Formula, Space group, Case, Theory, Cell volume per atom [Å3/atom], experiment
Na₂KSb, "Fm3̄m, no. 225", -, DFT-LDA, 26.5, -
Pt₄Ti₂HfAs₄, "I4̄2m, no. 121", -, DFT (PBEsol), 19.2, -
GaAl3P2Sb2, P-4m2, -, MS-B86bl, 24.9, -
rock-salt GaTe, Fm-3m, -3% uniaxial strain along [111], DFT (PBEsol), 24.2, unstrained GaTe (C2/m): volume = 29.94 Å³/atom (diffraction)
NiRuTa₂, "P4/mmm, no. 123", -, hybrid DFT (HSE06), 14.8, -
L10 CoPt, P4/mmm, -, EAM (force field), 12.9, volume = 13.34 Å³/atom (diffraction)
Cs2Bi2O5, P1, -, DFT (r2SCAN), 22.8, -
Nb, "Cccm, no. 66", -, PET-OMat-S (machine-learned potential), 18.8, Nb (Im-3m): volume = 18.07 Å³/atom (diffraction)